[r2SCAN+D3(BJ)] Ga2SrH6 (space group R3m, no. 160): lowest zone-center optical phonon frequency (negative if imaginary) = -453.5 cm^-1
[r2SCAN] V3Re (space group P4/mmm): calculated band gap = 0.00 eV; vs experiment: V3Re (A15, Pm-3n): band gap 0 eV (a metal, no gap)
[SevenNet-l3i5 (machine-learned potential)] ordered Sr0.25Ca0.75AuAs (space group C2/m, no. 12): heat of formation = -0.89 eV per atom
[PBEsol] Be2BaN2 (space group I4/mcm, no. 140): incompressibility = 105 GPa
[r2SCAN] Al3N2P (space group Imm2, no. 44), -1.6% biaxial strain parallel to (001): first-shell Al bond distance (max.) = 1.941 Å, strain component in the direction normal to (001) = 1.734 %
[optPBE-vdW] Si2CGe (space group Pmm2, no. 25), uniaxially strained by -2.25% along [010] (remark: doubtful): ΔE vs. the undeformed cell = 4.761 meV atom⁻¹
[MACE-MPA-0 (machine-learned potential)] MnRb2Cl5Br (space group I4mm, no. 107) (remark: without LO-TO splitting): highest Γ-point phonon frequency = 321 cm^-1
[LDA] Cu3Y3SiGe2 (space group P-62m, no. 189): electronic density of states near the Fermi level (within about 0.2 eV) = 0.144 states/eV per atom
[HSEsol] Au5Lu (space group F-43m, no. 216): electronic density of states near the Fermi level (within about 0.2 eV) = 0.482 states/eV per atom
[r2SCAN] InGaAl2N4 (space group C2/m): atomic volume = 9.7 Å^3/atom
[HSE03+SOC] ordered In0.6Ga0.4P0.4Sb0.6 (space group R3m, no. 160): calculated E_g^dir = 0.201 eV
[DD-r2SCANH] YAlO3 (space group Imma): calculated E_g^dir = 7.208 eV
[MACE-MPA-0 (machine-learned potential)] B3AlP3As (space group Amm2, no. 38), at a pressure of 3 GPa: atomic volume = 13.8 Å^3/atom
[r2SCAN+SOC] MoN (molybdenum mononitride) (space group P6_3/mmc, no. 194), +2.4% biaxial strain parallel to (11-20): atomic volume = 10.3 Å^3/atom; vs experiment: unstrained MoN (P63mc): volume 10.01 Å³/atom (diffraction)
[DSH] Sc2LaBiO6 (space group Cc): calculated band gap = 5.33 eV
[MACE-MPA-0 (machine-learned potential)] ordered Ti3RuZn0.5Cd1.5 (space group I4mm, no. 107) (remark: doubtful: it relaxed to a cell whose proportions differ from the given one's by over 8%): transverse wave speed c_T in a polycrystalline solid = 2.370 km s⁻¹, θ_D^el = 307.3 K
[BEEF-vdW] Zn2PdNiAs2 (space group P-4m2, no. 115): single-crystal elastic constant C33 = 121.4 GPa, single-crystal elastic constant C44 = 27.76 GPa, VRH Poisson's ratio = 0.384, longitudinal sound speed in the polycrystalline material = 4.196 km s⁻¹, transverse wave speed c_T in a polycrystalline solid = 1.824 km s⁻¹, θ_D^el = 238.3 K
[SCAN+rVV10] ordered In0.25Ga0.75Te0.75S0.25 (space group P3m1, no. 156): effective mass of electrons = 0.29 m_0
[r2SCAN] Al2VTi (space group I4/mmm, no. 139): electrical resistivity at 300 K = 19.0 uOhm cm
[mTASK] Al3PAsSb (space group P3m1): calculated band gap = 1.54 eV
[r2SCANh] Ga7P3As3Sb (space group R3m, no. 160), ε = +2.4% along [0001], all other strain components zero: calculated E_g^dir = 0.479 eV, ΔE vs. the undeformed cell = 6.406 meV atom⁻¹, uniaxial stress (tension positive) = 3.789 GPa
[HSE06] Fr2NbOF5 (space group I4mm), -4.5% uniaxial strain along [100], other dimensions held: calculated band gap = 6.20 eV
[PBEsol] SnHfTi2 (space group Cmcm, no. 63): electrical resistivity at 300 K = 50.2 uOhm cm
[HSE06] trigonal barium disilicide, -0.75% biaxial strain parallel to (10-10) (remark: without LO-TO splitting): highest Γ-point phonon frequency = 418 cm^-1; vs experiment: BaSi2 (orthorhombic, Pnma): highest zone-centre phonon 486 cm⁻¹ (film, Raman microscopy)